HISS gives spinel CdSc2S4 a band gap calculated with HISS of 2.50 eV and a calculated Eg^dir − Eg (HISS) of 0.00 eV. Experimentally, it has an optical gap of 2.3 eV (spinel, optical absorption).

r2SCAN+U+rVV10 gives La4PtO8 (110) (#12) a γ_surf of 1.08 J/m².

r2SCAN+rVV10 predicts that Ba2LaAg5S6 (31-1) (#12) has a γ_surf of 0.61 J/m².

r2SCAN, against HSE06's band edges predicts that interstitial Al in Mg2GeO4 (Fd-3m) has an ionisation energy of the defect's deepest level with respect to the closer band edge of 2.20 eV.

r²SCAN gives Fe2Co2Al (01-15) (#166) (remark: on (01−15), with the saddle 0.13 eV below the gas) a r2SCAN H2(g) dissociative chemisorption barrier of 0 eV.

GGA-PBEsol gives Ni5Si2 (#66) a shear modulus μ of 57 GPa and a Young's modulus (Y) of 157 GPa.

r²SCAN gives CsCd4As3 (#123) a volume per atom of 28.1 Å^3/atom. When CsCd4As3 (P4/mmm) is measured, the volume is 27.29 Å³/atom (200 K, diffraction).

r2SCAN+rVV10 predicts that Mg(CH5N3)6(BH4)2 (01-12) (#148) has a γ_surf of 0.25 J/m².

RPBE gives Cu4Sn (121) (#87) a H adsorption energy (RPBE) of -0.13 eV.

r2SCAN+rVV10 predicts that Zr3TeCl7 (#156) has a maximum magnetic moment on an individual atom of 0.49 Bohr magnetons, a net magnetization of 0.00 T and an energetic preference for ferromagnetism over the lowest-lying alternative ordering of -1 meV per magnetic atom.

HSE predicts that Er3CuGeS7 (#173) (remark: 4f levels left out) has a calculated band gap of 2.76 eV.

HSE predicts that CaCd2Te3 (#9) has a calculated band gap of 2.30 eV.

r²SCAN predicts that Na2Gd2Sb2Se9 (20-1) (#12) has a r²SCAN adsorption energy E_ads of molecularly adsorbed H2 of -0.14 eV.

r²SCAN gives WNi3 (100) (#59) (non-spin-polarized) a γ_surf of 2.64 J/m².

r²SCAN gives Mn6GeSi (113) (#123) a γ_surf of 1.77 J/m².

r²SCAN predicts that the neutral Zn vacancy (V_Zn) in Y3Au4Zn2 (#38) (Zn-rich limit) has an E_form of 1.36 eV.